First-principles data

PET-OMAD-S (machine-learned potential) predicts that YSc2InN4 (I4/mmm) has a cell volume per atom of 12 A^3/atom.

HSE06 gives ZrSi2C3 (Imm2) a cell volume per atom of 12 A^3/atom.

r2SCAN gives CoPt3Si8 (Pm-3m) a cell volume per atom of 15 A^3/atom.

r2SCAN gives full-Heusler FeCo2In a cell volume per atom of 13 A^3/atom. Experiment gives it a volume of 11.67 Å³/atom (diffraction).